Calculated properties

compound & symmetry & method & result & measured \\
\hline
CrB-type VB & - & PBEsol & lattice constant a 3.016 Å; lattice constant b 7.975 Å; lattice constant c 2.949 Å; density 5.783 g/cm³; mean distance to the nearest neighbour 1.999 Å & a = 3.059, b = 8.046, c = 2.971 Å (polycrystal, X-ray diffraction, on the paper's own axes), density = 5.6 g/cm³ \\
Bi2SbTe3 & P-3m1 & r²SCAN+D3(BJ) & lattice constant a 4.387 Å; lattice constant c 24.49 Å; density 7.506 g/cm³; mean distance to the nearest neighbour 3.072 Å; shortest distance from Te to its first shell of neighbours 3.056 Å; longest distance from Te to its first shell of neighbours 3.258 Å & - \\